At the PET-OMAD-S (machine-learned potential) level, kesterite CZTSe (-3% strain applied along the [001] axis) shows a volume per atom of 22.5 Å3/atom. Measurements on unstrained Cu2ZnSnSe4 (I-42m) find a volume of 22.93 Å³/atom (diffraction).

According to PBE+D3(BJ), VSSe [P3m1] has a volume per atom of 17.8 Å3/atom.

According to SevenNet-l3i5 (machine-learned potential), monoclinic ZrMoSi4 [#3] (+1.6% strain applied along the [001] axis) has a volume per atom of 15.1 Å3/atom.

At the DFT (PBEsol) level, ZrTiS4 [P-4m2] shows a volume per atom of 18.8 Å3/atom.

At the PBE+D3(BJ) level, tetragonal lead monoxide (-1.5% (001) biaxial strain) shows a volume per atom of 20.0 Å3/atom. Experiment gives unstrained PbO (P4/nmm) a volume of 19.64 Å³/atom (2 K, diffraction).

According to DFT (PBE), hexagonal ordered In0.25Sc0.75N [#187] has a volume per atom of 13.9 Å3/atom.

At the MACE-MPA-0 (machine-learned potential) level, TiZrO4 [Pc] shows a volume per atom of 11.4 Å3/atom.

According to PBE+D3, orthorhombic CsCu2Br3 [#63] (-3.6% (001) biaxial strain) (remark: doubtful: it relaxed to a cell whose proportions differ from the given one's by over 8%) has a volume per atom of 29.3 Å3/atom. Experimentally, unstrained CsCu2Br3 (Cmcm) has a volume of 29.52 Å³/atom (diffraction).